Calculated properties

crystal	space group	theory	result	experimental value
Ge3Si	P-4m2	PET-OMAD-S (machine-learned potential)	isotropic shear modulus μ (Hill approximation) 42.98 GPa; Hill Young's modulus E<sub>H</sub> 107.0 GPa; elastic tensor component C<sub>11</sub> 134.2 GPa; elastic tensor component C<sub>12</sub> 27.26 GPa; elastic tensor component C<sub>13</sub> 49.25 GPa; elastic tensor component C<sub>33</sub> 110.4 GPa	-
Pt<sub>2</sub>NiAg<sub>2</sub>Cu<sub>7</sub>	Pmm2	SevenNet-l3i5 (machine-learned potential)	isotropic shear modulus μ (Hill approximation) 51.96 GPa; Hill Young's modulus E<sub>H</sub> 140.5 GPa; Poisson's ratio (Voigt–Reuss–Hill average) 0.352; isotropic aggregate V<sub>P</sub> 4.472 km/s; v<sub>t</sub> (polycrystal) 2.138 km/s; elastic Debye temperature θ<sub>D</sub> 300.6 K	-
AlN (aluminum nitride)	-	PBEsol	isotropic shear modulus μ (Hill approximation) 119.0 GPa; Hill Young's modulus E<sub>H</sub> 298.2 GPa; elastic tensor component C<sub>11</sub> 378.6 GPa; elastic tensor component C<sub>12</sub> 136.4 GPa; elastic tensor component C<sub>13</sub> 106.6 GPa	shear modulus = 130 GPa (polycrystal, ultrasonic), Young's modulus = 350 GPa (hexagonal, ceramic, approximate), C11 = 411 GPa (wurtzite, single crystal, Brillouin scattering), C12 = 149 GPa (wurtzite, 298 K), C13 = 99 GPa (wurtzite, 298 K)
Si3P4	P63	PBE	isotropic shear modulus μ (Hill approximation) 33.78 GPa; Hill Young's modulus E<sub>H</sub> 87.80 GPa; total energy with respect to the I-43d structure 13.42 meV atom⁻¹; Poisson's ratio (Voigt–Reuss–Hill average) 0.300; isotropic aggregate V<sub>P</sub> 7.204 km/s	-
Si<sub>7</sub>C<sub>4</sub>Ge<sub>3</sub>	R3m	PET-MAD-S 1.6 (machine-learned potential)	isotropic shear modulus μ (Hill approximation) 76.38 GPa; Hill Young's modulus E<sub>H</sub> 190.3 GPa; elastic tensor component C<sub>11</sub> 201.3 GPa; elastic tensor component C<sub>12</sub> 52.40 GPa; elastic tensor component C<sub>13</sub> 84.19 GPa; elastic tensor component C<sub>33</sub> 321.2 GPa	-
SnGeSi6	R3m	LDA	isotropic shear modulus μ (Hill approximation) 56.82 GPa; Hill Young's modulus E<sub>H</sub> 139.4 GPa; elastic tensor component C<sub>11</sub> 167.7 GPa; elastic tensor component C<sub>12</sub> 47.90 GPa; elastic tensor component C<sub>13</sub> 39.83 GPa	-
Co<sub>2</sub>Ni<sub>2</sub>Al<sub>3</sub>	R-3m	MEAM (force field)	isotropic shear modulus μ (Hill approximation) 60.57 GPa; Hill Young's modulus E<sub>H</sub> 159.9 GPa; elastic tensor component C<sub>11</sub> 216.4 GPa; elastic tensor component C<sub>12</sub> 90.00 GPa; elastic tensor component C<sub>13</sub> 126.0 GPa; elastic tensor component C<sub>33</sub> 220.7 GPa	-
Al4P3As	Cm	SevenNet-0 (machine-learned potential)	isotropic shear modulus μ (Hill approximation) 34.28 GPa; Hill Young's modulus E<sub>H</sub> 90.78 GPa	-